hexagonal gallium monosulfide; PBE0@PBE; calculated smallest direct gap: 3.411 eV; vs measured: smallest direct gap = 3.05 eV (hexagonal)
GaAlN2 in R3m, (11-20) surface, 9.4 Å film; PBE0@PBE; calculated smallest direct gap: 4.163 eV
Mo₂SSe₃ in P2/m, monoclinic; DFT-LDA; calculated smallest direct gap: 1.197 eV
disilicon dinitride oxide (Si₂N₂O) in Cmc2₁, orthorhombic; PBEsol+D3(BJ); calculated smallest direct gap: 5.141 eV
(112̄0)-oriented CuLiClBr surface in P3m1, trigonal, 3.9 Å slab; HSE; calculated smallest direct gap: 4.125 eV
epsilon-GaTe in P-6m2, sheet, 2 layers; HSE06@PBE; calculated smallest direct gap: 2.008 eV; vs measured: GaTe (P63/mmc): smallest direct gap = 1.45 eV (film, optical transmission)
Li3Zn2SbO6 in C2/m, (010) surface, 4.6 Å film; GGA-PBE; calculated smallest direct gap: 2.099 eV
In₃AlGa₂N₆ (indium aluminum gallium nitride) in P31m, trigonal; HSE06@PBE; calculated smallest direct gap: 1.468 eV
zinc-blende ZnSe in F4̄3m, cubic; HSE; calculated smallest direct gap: 2.521 eV; vs measured: band gap = 2.8 eV (bulk)
(112̄0)-oriented Cd₂HgS₂Se surface in P3m1, trigonal, 6.3 Å slab; PBE+D3; calculated smallest direct gap: 1.383 eV
(100)-oriented intermetallic Rb₅Sr₂Bi₃ surface in I4/mmm, tetragonal, 5.9 Å slab; MS2; calculated smallest direct gap: 0.403 eV
CaZnBiF (calcium zinc bismuth fluoride) in P4/nmm, tetragonal; r²SCAN; calculated smallest direct gap: 0.534 eV
(100)-oriented monoclinic gallium sesquioxide surface, 6.1 Å slab; HSE06@PBE; calculated smallest direct gap: 3.686 eV; vs measured: bulk Ga2O3 (β, C2/m): smallest direct gap = 4.9 eV (ARPES)
SrBi₂O₆ (strontium bismuth oxide) in P3̄1m, trigonal, (112̄0) surface plane, 11.1 Å slab; HSE; calculated smallest direct gap: 2.387 eV
alpha-SnO in P4/nmm, sheet, 2 layers; PBE+D3; calculated smallest direct gap: 2.180 eV; vs measured: bulk SnO (P4/nmm): smallest direct gap = 2.27 eV
SnPtS₄ (tin platinum sulfide) in P2/m, monoclinic; GGA-PBEsol; calculated smallest direct gap: 1.043 eV